First-principles data

Experimentally, ZrSe2 (P-3m1) has an electron affinity of 5.02 eV ((001) face, photoemission threshold minus known band gap).
Q: What does HSE06 give for monoclinic ZrSe2(100) surface in P2_1/c (12.8-Å-thick slab)?
A: The electron affinity is 5.00 eV.

Q: What does PBEsol give for the neutral F interstitial (F_i) in rhombohedral MgZn4S4Se in R3m (simulation box of 30 atoms)?
A: The computed widest gap near the Fermi level is 1.921 eV and the computed gap between filled and empty levels is 0.000 eV.

Task: estimate the PBEsol result for orthorhombic PtPdSi2(010) surface in Pmn2_1 (11.1-Å-thick slab).
Answer: mean distance to the nearest neighbour 2.411 Å, distance between the film's outermost nuclei 10.06 Å and shortest distance between two atoms 2.376 Å

Task: estimate the PBEsol result for orthorhombic InGa2PAs2(100) surface in Imm2 (4.0-Å-thick slab).
Answer: computed smallest direct gap 1.413 eV

Task: estimate the LAK result for a (001)-cut slab of CaBr2 (about 11 Å thick, with lead in place of the outermost calcium).
Answer: ionization energy 6.47 eV

Measurements on SnS2 (P-3m1) find an electron affinity of 4.16 eV (single crystal, 300 K, slight surface contamination, possible band bending, XPS and IPES).
Task: estimate the HSE06@PBE result for tetragonal SnS2(110) surface in I-42d (8.7-Å-thick slab).
Answer: electron affinity 4.74 eV

Q: What does PBE+D3(BJ) give for a neutral Ge vacancy (V_Ge) (site 1 of 2) in monoclinic GeSi2N4 in Pm (28-atom supercell, referenced to the pure elements) (remark: doubtful: it includes the strain energy of another functional's geometry)?
A: The defect formation energy is 8.66 eV.

Q: What does PET-MAD-S 1.6 (machine-learned potential) give for the (010) surface of Ag2CuSn in P21/m (4.6 Å film)?
A: The surface energy is 0.80 J/m2.

In experiments on MgSiO3 (R-3), the formation enthalpy is -1486.6 kJ/mol, or -3.0815 eV/atom (ilmenite, 298 K).
Q: What does PBE+D3 give for ilmenite-type MgSiO3 (remark: doubtful: it includes the strain energy of another functional's geometry)?
A: The energy of formation is -2.83 eV/atom.

As measured, Rb3AuGe4 (Pmmn) has a volume of 32.68 Å³/atom (diffraction).
Q: What does LDA give for orthorhombic Rb3AuGe4 in Pmmn?
A: The volume is 30.6 Å³/atom.

Task: estimate the PBE0@PBE result for a sheet of SnGeSe2 in Pmc21 (2 layers) (remark: doubtful).
Answer: ionization energy 5.38 eV

Q: What does LDA give for monoclinic InGa2AlO6 in Cm?
A: The mean electron mass is 0.25 m_e.